formula, space group, system, functional, volume [Å³/atom], experiment
WTiSSe₃, "C2/m, monoclinic", at 0.5 GPa, r2SCAN+D3(BJ), 20, -
Li₂MgSnTe₄, "I-4, tetragonal", -, LDA, 31, -
Ag3AsSe3, R3c, -0.75% biaxial strain in the (0001) plane, PBEsol, 22, unstrained Ag3AsSe3 (R3c): volume 23.06 Å³/atom (diffraction)
CoPd, "Pmma, orthorhombic", at 20 GPa, EAM (force field), 12, -
C₆H₂F₄O₂, "P2₁/c, monoclinic", at 2 GPa, r2SCAN+D3(BJ), 9, -
Mg3Cd2ZnSe6, P3m1, -, PBEsol, 26, -
Ba₃Ga₂Ge₂, "Immm, orthorhombic", -, PET-OMat-S (machine-learned potential), 32, -
wurtzite CdS, -, -, MS-B86bl, 26, volume 25.12 Å³/atom (diffraction)
PbSnZnSe₃, "I4mm, tetragonal", at 3 GPa, r2SCAN, 25, -
Kr, Im-3m, at 2 GPa, PET-OMat-S+D3(BJ) (machine-learned potential), 38, -
C4H6I2N2Zn, Cmcm, at 4 GPa, HSE06+D3(BJ), 13, "C4H6I2N2Zn (Cmcm) at ambient pressure: volume 17.37 Å³/atom (220 K, diffraction)"
Sr₂IrO₄, "P4/mmm, tetragonal", -3% biaxial strain in the (100) plane, PBEsol, 15, unstrained Sr2IrO4 (I41/acd): volume 13.89 Å³/atom (diffraction)
TaW₇, "P4/mmm, tetragonal", +2% biaxial strain in the (100) plane, GFN1-xTB (tight binding), 17, -
wurtzite-stannite Cu2CdGeS4, Pmn21, +1.6% uniaxial strain along [001], PBEsol, 20, unstrained Cu2CdGeS4 (Pmn21): volume 19.85 Å³/atom (diffraction)
ReFe₂Al, "F-43m, cubic", -, r2SCAN, 13, -
PbWS2Se2, P-3m1, -, r2SCAN+rVV10, 23, -